Simulation summary

DFT-HSE06 gives Be₂O₃Sr₃Te₂ [R32, no. 155] a calculated E_g of 3.3 eV. r2SCAN+rVV10 gives the (001) surface of Li6Bi7Te14 [P2/m] a work function Φ of 5.7 eV. DFT-r2SCAN gives a (100)-oriented surface of AlGdMgN₄Si [I4̄, no. 82] a γ_surf of 2.6 J/m2. DFT-r2SCAN predicts that GaAlO₂ (gallium aluminum oxide) [Pna2₁, no. 33] has a bulk modulus B of 55 GPa. r2SCAN+rVV10 gives Na₂Ba₄C₁₂H₇ [P3m1, no. 156] a ΔH_f of -0.3 eV/atom. DFT-r2SCAN gives a neutral nickel vacancy (V_Ni) in Ta₃Ni₅Sb₅ (tantalum nickel antimonide) [C2, no. 5] (Ni-rich chemical potentials) an E_form of 1.5 eV. DFT-r2SCAN gives the (310) surface of Zr5Pt2In4 [Pnma] a γ_surf of 1.6 J/m2. r2SCAN+rVV10 gives K₃OSb [P1̄, no. 2] a bulk modulus B of 17 GPa. r2SCAN+U predicts that NiMnSn₂O₆ (nickel manganese tin oxide) [R3̄, no. 148] has a ΔH_f of -1.8 eV/atom. HSEsol predicts that SrAl₂S₄ (strontium aluminum sulfide) [Cccm, no. 66] has an average volume per atom of 23 A^3/atom. r2SCAN+rVV10 gives ThOs2P2 [P4/nmm] an average volume per atom of 17 A^3/atom. DFT-r2SCAN gives GeLaSe [P4/nmm, no. 129] a density of 6.14 g/cm3, an energy above the convex hull of competing phases of 149 meV/atom, a cohesive energy (E_coh) of 4.86 eV/atom and a total density of states (TDOS) at E_F of 0.46 per eV per atom. DFT-r2SCAN gives Ag₄Al₄O₁₈PdSi₄Sr [I4₁/amd, no. 141] a ΔH_f of -2.3 eV/atom. DFT-r2SCAN predicts that orthorhombic Co₂Si has a net magnetization of 0.5 μB per atom. DFT-r2SCAN gives a (111)-oriented surface of intermetallic ScMgFe₂Ir₄ [P4/mmm, no. 123] a work function Φ of 4.1 eV. Experimentally, ZrO2 (tetragonal, P42/nmc) has a mean surface energy of 0.9 J/m² (nanostructure, surface enthalpy, nanocrystalline samples, area from XRD crystallite size, oxide melt solution calorimetry). DFT-r2SCAN gives the (201) surface of ZrO2 [P42/nmc] a γ_surf of 1.3 J/m2. DFT-r2SCAN predicts that a (100)-oriented surface of L10 CoNi has a work function Φ of 4.5 eV. DFT-r2SCAN gives a (21̄1̄2)-oriented surface of BaIr₂O₆ (barium iridium oxide) [P3̄1m, no. 162] (remark: perhaps lowered by a distortion) a γ_surf of 0.9 J/m2. DFT-r2SCAN predicts that Ba3ScPt2Zn2O3 [P4/mmm] has a ΔH_f of -2.0 eV/atom. DFT-r2SCAN gives CoFe₂NbSiTi [Cmc2₁, no. 36] a net magnetization of 0.0 μB per atom. DFT-r2SCAN predicts that a (100)-oriented surface of ZrNiSb (zirconium nickel antimonide) [Pnma, no. 62] (spin polarization neglected) (remark: perhaps lowered by a distortion) has a γ_surf of 1.6 J/m2. In the lab, GeTe (rhombohedral, R3m) shows a bulk modulus of 38.7 GPa (ceramic, 300 K, derived from ultrasonic sound velocities). r2SCAN+rVV10 predicts that GeTe [Pnma, no. 62] has a bulk modulus B of 25 GPa. Experimentally, PbO (P4/nmm) has a volume of 19.83 Å³/atom (295 K, diffraction). DFT-r2SCAN gives PbO (lead oxide) [Cmcm, no. 63] an average volume per atom of 23 A^3/atom. r2SCAN+rVV10 gives intermetallic ReIrPt [Pnma, no. 62] a density of 21.81 g/cm3, an energy above the convex hull of competing phases of 137 meV/atom, a cohesive energy (E_coh) of 7.32 eV/atom and a total density of states (TDOS) at E_F of 0.89 per eV per atom.